First-principles data

GGA-PBEsol run on trigonal NaLiCuF6 in P312, no. 149, (11-20) slab, 5.0 Å film finished: surface energy = 0.39 J/m2
r2SCAN+D3(BJ)-ATM run on orthorhombic V4Pd in Fmmm, no. 69 finished: formation energy = -0.09 eV/atom
r²SCAN run on monoclinic MoVTe4 in Cm, no. 8 finished: density of states within about 0.2 eV of the Fermi level = 0.418 states/eV per atom
PET-OMat-S (machine-learned potential) run on V2CuAu3 in Pm finished: volume = 15.5 Å³/atom
MACE-MPA-0 (machine-learned potential) run on rhombohedral Cd2Zn2Se3Te in R3m, no. 160, Cu on the Cd site (site 1 of 2), 1 in 8 finished: substitution energy = 0.90 eV
LDA run on tetragonal NiBi4 in P4/nbm, no. 125, (100) slab, 13.0 Å film finished: work function = 4.12 eV
SOGGA11 run on tetragonal MgRh2PtB in P4/mmm, no. 123, neutral B monovacancy, 30-atom cell finished: density of states within about 0.4 eV of the Fermi level = 0.804 states/eV per atom
HSE run on tetragonal CaAu2GaAl in I-4m2, no. 119 (remark: doubtful: it includes the strain energy of another functional's geometry) finished: formation energy = -0.58 eV/atom
GAM run on orthorhombic silver aluminium oxide (AgAlO2) in Pna21, no. 33, Cd on the Ag site, 1 in 8 finished: computed widest gap near the Fermi level = 1.099 eV, computed gap between filled and empty levels = 0.000 eV [lab value: undoped AgAlO2 (Pna21): band gap = 2.83 eV]
r²SCAN run on rhombohedral KNa2Au3P2 in R-3m, no. 166, neutral Na monovacancy, 32-atom cell, from the pure elements (remark: doubtful) finished: formation energy = 1.57 eV
r²SCAN run on monoclinic Mg2BN2Br in C2/c, no. 15, (001) slab, 12.2 Å film finished: electron affinity = 2.45 eV
r²SCAN run on Ca8Cu3Ni in Pm finished: formation energy = -0.08 eV/atom
PBEsol+DMFT run on trigonal Ta2MoAl8Ni in P3m1, no. 156 finished: largest lasting moment of a d shell in the paramagnet = 0.080 μB, largest instantaneous moment of a d shell = 1.783 μB, mass enhancement of the quasiparticles = 1.063
LDA run on rhombohedral Ir3Co4 in R3m, no. 160 finished: density of states within about 0.4 eV of the Fermi level = 1.320 states/eV per atom, spin polarisation near the Fermi level = -21.03 %, largest spin moment on one atom = 1.618 μB
TASK run on rhombohedral Y2CBr2 in R-3m, no. 166, nanosheet, 1 layer finished: electron affinity = 4.20 eV
r²SCAN run on tetragonal Pd5CuSe8 in I-4m2, no. 119, neutral Se monovacancy (next to 1 Cu and 3 Pd), 28-atom cell finished: density of states within about 0.4 eV of the Fermi level = 0.474 states/eV per atom